Calculated properties

an estimate of Ce³⁺'s light (r²SCAN+U ΔSCF and a learned potential's force constants) gives La₂OCl₄ in No. 11 an estimated Stokes shift for trivalent cerium of 0.43 eV and an estimated bandwidth of each component of the Ce³⁺ emission doublet at 300 K of 261 meV.
HSE06 predicts that rock-salt lithium fluoride has a calculated min. direct gap of 11.67 eV. Measurements on it find a band gap of 13.7 eV (rock salt, mostly low-temperature values).
the study of doping limits (r²SCAN+rVV10, against HSE06's band edges) predicts that Ruddlesden-Popper strontium orthotitanate in No. 139 has a p-type Fermi level limit above Ev of 0.81 eV and an n-type Fermi-level pinning position below the conduction band edge of -1.53 eV.
r2SCAN gives BiAsO4 in C2/c an ε_elec from r2SCAN of 5.65.
r2SCAN gives RhBi₂ in No. 157 a B0 of 41 GPa.
HSE06 predicts that BaHfSe3 in Cmcm has a calculated min. direct gap of 1.34 eV and a calculated energy gap including spin-orbit interaction of 0.83 eV.
r²SCAN+rVV10 gives In₃GaGeTe₄ in No. 205 a rigidity modulus of 13 GPa and a Young's modulus of 33 GPa.
r²SCAN+U+rVV10 gives Cu₃O₄ in No. 65 a mass per unit volume of 5.08 g cm⁻³, a decomposition energy (negative if stable) of 194 meV atom⁻¹ and a density of states at the Fermi level of 0.19 per eV per atom.
r²SCAN+rVV10 gives ZrAl₈C₇ in No. 166 an equilibrium crystal shape (ECS) elongation of 1, a flatness of the minimum-surface-energy crystal shape of 1.25, a largest {hkl} Wulff area fraction of 61 %, a ⟨γ⟩_Wulff of 1.68 J/m^2, a formation energy E_f of 5 nm NPs of -0.150 eV atom⁻¹ and a sphericity (Wulff construction) of 0.84.
r2SCAN gives lanthanum nickel carbide (111) in No. 38 (no spin) a specific surface energy of 1.2 J/m^2.
r2SCAN gives Ti2Cu2GeSi in P4/nmm a magnetic moment per atom of 0.0 μB per atom.
r2SCAN predicts that La₃O₃(O₂)₂ in No. 12 has a maximum atomic magnetic moment μ_max of 0.56 μ_B, a Js of 0.00 T and an energy advantage of parallel spin alignment over the best alternative arrangement of -3 meV per magnetic atom.
r2SCAN gives MgZnO₂ (110) in No. 122 an ionization potential (IP) of 5.8 eV.
r2SCAN gives Cu₁₃Ta₃Nb₉O₃₆ (100) in No. 1 a specific surface energy of 0.7 J/m^2.
r²SCAN+rVV10 gives Na₂LiCuMg₂Te₄ in No. 12 a B0 of 31 GPa.
r²SCAN+U+rVV10 predicts that zinc-blende cobalt(II) oxide in No. 216 has an atomic volume of 12 Å^3/atom. As measured, CoO (Fm-3m) has a volume of 9.68 Å³/atom (diffraction).